Calculated properties

PBE+D3(BJ) gives Hf2TaS5Se (Cm) ((001) in-plane biaxial strain of -1.5%) a volume of 20.3 Å^3/atom.
DFT (PBEsol) predicts that Sr2ZrRuO6 (C2/m) has a volume of 12.8 Å^3/atom.
DFT (PBEsol) predicts that NbSiC2 (P3m1) has a volume of 12.1 Å^3/atom.
SevenNet-l3i5 (machine-learned potential) gives LiAgCl2 (R-3m) (+0.8% uniaxial strain along [1-100]) a volume of 19.9 Å^3/atom.
DFT (PBEsol) predicts that LuAuGe (P63mc) has a volume of 19.6 Å^3/atom. As measured, LuAuGe (P63mc) has a volume of 19.68 Å³/atom (diffraction).
SevenNet-l3i5+D3(BJ) (machine-learned potential) gives SiGeO4 (F-43m) a volume of 19.0 Å^3/atom.
PET-OMat-S (machine-learned potential) predicts that Sc4Fe2InAl (Pmmm) has a volume of 18.1 Å^3/atom.
DFT (PBEsol) gives Cd2SSe (R-3m) a volume of 20.9 Å^3/atom.
DFT (PBE) gives MnSn2 (I4/mcm) (-1% uniaxial strain along [100]) a volume of 19.6 Å^3/atom. As measured, unstrained MnSn2 (I4/mcm) has a volume of 20.13 Å³/atom (diffraction).
DFT (r2SCAN) predicts that Ba3Al2Si2 (Immm) has a volume of 31.6 Å^3/atom. When Ba3Al2Si2 (Immm) is measured, the volume is 29.86 Å³/atom (diffraction).
PET-OMat-S+D3(BJ) (machine-learned potential) predicts that defect chalcopyrite ZnGa2Se4 (I-4) (+2% biaxial strain in the (001) plane) has a volume of 24.2 Å^3/atom.
MACE-MPA-0+D3(BJ) (machine-learned potential) predicts that As2Se3 (C2/m) has a volume of 24.3 Å^3/atom. Experiment gives it a volume of 23.13 Å³/atom (diffraction).
PET-MAD-S 1.6 (machine-learned potential) gives BiGaO3 (I4/mcm) (at a pressure of 9 GPa) a volume of 11.0 Å^3/atom.
GFN1-xTB (tight binding) gives SnSi5 (Imm2) a volume of 23.3 Å^3/atom.
DFT (PBEsol) gives L10 FePt a volume of 13.4 Å^3/atom. As measured, FePt (P4/mmm) has a volume of 13.70 Å³/atom (diffraction).
PET-MAD-S 1.6 (machine-learned potential) gives Ga2S2Te (I41md) a volume of 25.9 Å^3/atom.
DFT (PBE) gives YAgO2 (P63/mmc) a volume of 16.8 Å^3/atom.
PET-OMat-S (machine-learned potential) predicts that GeSi5N8 (Pm) ((001) in-plane biaxial strain of +0.75%) has a volume of 11.1 Å^3/atom.
DFT (LDA) predicts that Al6P5As (P3m1) has a volume of 20.4 Å^3/atom.
GFN1-xTB (tight binding) predicts that SiSn (R3m) has a volume of 27.3 Å^3/atom.
DFT (PBE) gives GeO2 (Cc) ((001) in-plane biaxial strain of -0.75%) a volume of 16.7 Å^3/atom. Experimentally, unstrained GeO2 (P42/mnm) has a volume of 9.23 Å³/atom (diffraction).
PBE+D3(BJ) gives PbSiAs2 (R3m) (+0.75% biaxial strain in the (0001) plane) a volume of 28.6 Å^3/atom.
DFT (PBEsol) predicts that GeSi2 (I4/mmm) has a volume of 15.9 Å^3/atom.
DFT (PBEsol) predicts that Pb2HfTiO6 (P4mm) ((110) in-plane biaxial strain of +1.6%) has a volume of 13.6 Å^3/atom.
PET-OMAD-S (machine-learned potential) gives PbZrO2Se (P4mm) ((100) in-plane biaxial strain of -1%) a volume of 18.9 Å^3/atom.
DFT (LDA) predicts that ZrSnTe (P4/nmm) has a volume of 23.2 Å^3/atom.
DFT (PBE) predicts that BN (F-43m) ((001) in-plane biaxial strain of -1.6%) has a volume of 5.8 Å^3/atom. Experimentally, unstrained BN (F-43m) has a volume of 5.91 Å³/atom (diffraction).
EAM (force field) predicts that TaMoCo3Ni3 (Pm) ((001) in-plane biaxial strain of -2.25%) has a volume of 12.1 Å^3/atom.
PET-OMat-S (machine-learned potential) predicts that Mo3InSe3 (P63/m) has a volume of 23.0 Å^3/atom.
PET-OMAD-S+D3(BJ) (machine-learned potential) gives CuAu-type InGaP2 a volume of 22.0 Å^3/atom.
DFT (PBEsol) predicts that HfNi2 (I4/mmm) has a volume of 13.7 Å^3/atom. When HfNi2 (Fd-3m) is measured, the volume is 13.72 Å³/atom (diffraction).
SevenNet-0 (machine-learned potential) predicts that NaMnH3 (Pm-3m) ((111) in-plane biaxial strain of -1.5%) (remark: not the ground state) has a volume of 8.9 Å^3/atom.